compound; symmetry; case; theory; remark; result; measured
BeSe; P-3m1; S_Se center, 1-in-18 replacement; r2SCAN+D3(BJ); -; "computed widest gap in the density of states around EF 3.455 eV; computed energy gap between occupied and unoccupied states 3.455 eV"; undoped BeSe (adamantine, F-43m): band gap = 4.3 eV (300 K)
ordered Ga0.5Al0.5Te0.375Se0.625; P3m1; Sb_Te center (site 1 of 3), 1-in-9 replacement; HSE06+D3(BJ); doubtful: a missing or small moment may come from starting with too little spin, or none; "computed widest gap in the density of states around EF 0.793 eV; computed energy gap between occupied and unoccupied states 0.000 eV; net spin magnetisation per cell 0.000 Bohr magnetons; largest atomic spin magnetic moment 0.000 Bohr magnetons"; -
CdCN2; R-3m; -; TPSSh; -; "computed widest gap in the density of states around EF 3.314 eV; computed energy gap between occupied and unoccupied states 3.314 eV"; -
ordered In0.5Ga0.5N; P-4m2; neutral V_N center (next to 4 Ga), simulation box of 32 atoms; HSE06; -; "computed widest gap in the density of states around EF 1.289 eV; computed energy gap between occupied and unoccupied states 0.000 eV"; In0.5Ga0.5N (alloy, wurtzite, P63mc): band gap = 1.75 eV (film, 295 K, optical absorption)
LaAlSe3; C2/m; S_Se center (next to 2 Al), 1-in-18 replacement; PBEsol; -; "computed widest gap in the density of states around EF 1.039 eV; computed energy gap between occupied and unoccupied states 1.039 eV"; -
Ga2AlB5N8; R3m; -; DD-RSH-CAM; -; "computed widest gap in the density of states around EF 4.130 eV; computed energy gap between occupied and unoccupied states 4.130 eV"; -
TiSi7C8; Cm; neutral C_Si center (site 5 of 7), simulation box of 64 atoms; r2SCAN+D3(BJ)-ATM; doubtful: the cell isn't fully relaxed; "computed widest gap in the density of states around EF 1.838 eV; computed energy gap between occupied and unoccupied states 1.838 eV"; -
BaCu2O2; I4_1/amd; -; HSE06; -; "computed widest gap in the density of states around EF 2.578 eV; computed energy gap between occupied and unoccupied states 2.578 eV"; -
SrAl2Te4; I422; neutral Sr vacancy, 28-atom cell; vdW-DF-C09; -; "computed widest gap in the density of states around EF 1.636 eV; computed energy gap between occupied and unoccupied states 0.000 eV"; -
fergusonite YNbO4; -; Pd_Nb center, 1-in-8 replacement; HSE06; -; "computed widest gap in the density of states around EF 1.552 eV; computed energy gap between occupied and unoccupied states 1.446 eV; net spin magnetisation per cell 1 Bohr magnetons; largest atomic spin magnetic moment 0.324 Bohr magnetons"; undoped YNbO4 (C2/c): optical gap = 4.3 eV (luminescence excitation spectrum)
MgCd6Se3Te4; R3m; -; HSE06; -; "computed widest gap in the density of states around EF 1.152 eV; computed energy gap between occupied and unoccupied states 1.152 eV"; -
PtSi3As2; P1; Au_Pt center (site 2 of 2), 1-in-6 replacement; HSE06; -; "computed widest gap in the density of states around EF 0.503 eV; computed energy gap between occupied and unoccupied states 0.000 eV"; -
Ga3Al2N4P; Cm; Mg_Al center (site 1 of 2), 1-in-6 replacement; r²SCAN; doubtful; computed widest gap in the density of states around EF 0.539 eV; -
CsIF6; R-3; -; LDA; -; "computed widest gap in the density of states around EF 4.089 eV; computed energy gap between occupied and unoccupied states 4.089 eV"; -
ordered In0.6Ga0.4As0.4Sb0.6; C2; -; r2SCAN50; doubtful; "computed widest gap in the density of states around EF 2.314 eV; computed energy gap between occupied and unoccupied states 2.314 eV"; -
In4Ga2As5Sb; P2; Zn substituting for In, 1 in 8; HSE06; -; "computed widest gap in the density of states around EF 0.403 eV; computed energy gap between occupied and unoccupied states 0.000 eV"; -
kesterite Cu2ZnSnSe4; -; Bi_Sn center, 1-in-4 replacement; HSE06; -; "computed widest gap in the density of states around EF 0.376 eV; computed energy gap between occupied and unoccupied states 0.000 eV"; undoped Cu2ZnSnSe4 (I-4): band gap = 1.05 eV (single crystal, electrolyte electroreflectance)
Sb2SSeTe; P1; neutral V_Se center (site 1 of 3), simulation box of 30 atoms; r2SCAN+D3(BJ); -; "computed widest gap in the density of states around EF 0.697 eV; computed energy gap between occupied and unoccupied states 0.697 eV"; -
BaSi7P10; P1; Se_P center (site 4 of 10), 10% Se doping; HSE06; -; "computed widest gap in the density of states around EF 1.185 eV; computed energy gap between occupied and unoccupied states 0.000 eV"; -
B-type Y2O3; -; -; HSE06; -; "computed widest gap in the density of states around EF 5.664 eV; computed energy gap between occupied and unoccupied states 5.664 eV"; Y2O3 (Ia-3): band gap = 5.6 eV (approximate)
CsRbSn2O3; R-3m; neutral V_Rb center, simulation box of 28 atoms; r2SCAN+D3(BJ); -; "computed widest gap in the density of states around EF 1.567 eV; computed energy gap between occupied and unoccupied states 0.000 eV"; -
BaSi4O9; P-6c2; -; HSE06; -; "computed widest gap in the density of states around EF 6.216 eV; computed energy gap between occupied and unoccupied states 6.216 eV"; -
Ga5AlAs5Sb; Pm; Pb_Al center, 1-in-4 replacement; HSE06; -; "computed widest gap in the density of states around EF 0.499 eV; computed energy gap between occupied and unoccupied states 0.000 eV"; -
AgInTe2; P-4m2; Si_In center, 1-in-8 replacement; HSE06; -; "computed widest gap in the density of states around EF 0.497 eV; computed energy gap between occupied and unoccupied states 0.000 eV"; undoped AgInTe2 (I-42d): band gap = 0.96 eV
SrLaAuSTe2; Cmcm; Na_Sr center, 1-in-6 replacement; HSE06; doubtful: the cells may differ in a second way, such as a distortion that only some of them made, so their differences needn't come from the stated change; "computed widest gap in the density of states around EF 1.372 eV; computed energy gap between occupied and unoccupied states 0.000 eV"; -
Rb2AuBi; Cmcm; Sr substituting for Rb, 1 in 16; HSE06; -; "computed widest gap in the density of states around EF 0.941 eV; computed energy gap between occupied and unoccupied states 0.000 eV"; -
Ge2Bi2Te5; R3m; In_Ge center (site 2 of 2), 1-in-8 replacement; r2SCANh; -; "computed widest gap in the density of states around EF 0.382 eV; computed energy gap between occupied and unoccupied states 0.031 eV; net spin magnetisation per cell 1 Bohr magnetons; largest atomic spin magnetic moment 0.108 Bohr magnetons"; -
In6P5As; C2; neutral As_P center (site 3 of 3), simulation box of 36 atoms; DD-PBE0; -; "computed widest gap in the density of states around EF 0.938 eV; computed energy gap between occupied and unoccupied states 0.938 eV"; -
SnSi11; C222; neutral Sn_Si center (site 5 of 5), simulation box of 24 atoms; HSE12; -; "computed widest gap in the density of states around EF 1.043 eV; computed energy gap between occupied and unoccupied states 1.043 eV"; -
ferroelectric LiNbO3; R3c; neutral Li_Nb center, simulation box of 40 atoms; HSE06; doubtful; computed widest gap in the density of states around EF 2.145 eV; undoped LiNbO3 (R3c): optical gap = 3.85 eV (optical absorption)
rhombohedral BiAlO3; -; Se_Al center, 1-in-8 replacement; HSE06; -; "computed widest gap in the density of states around EF 3.299 eV; computed energy gap between occupied and unoccupied states 0.000 eV"; -
ScInTe3; Cc; Y_Sc center, 1-in-6 replacement; r2SCAN+rVV10; -; "computed widest gap in the density of states around EF 0.771 eV; computed energy gap between occupied and unoccupied states 0.771 eV"; -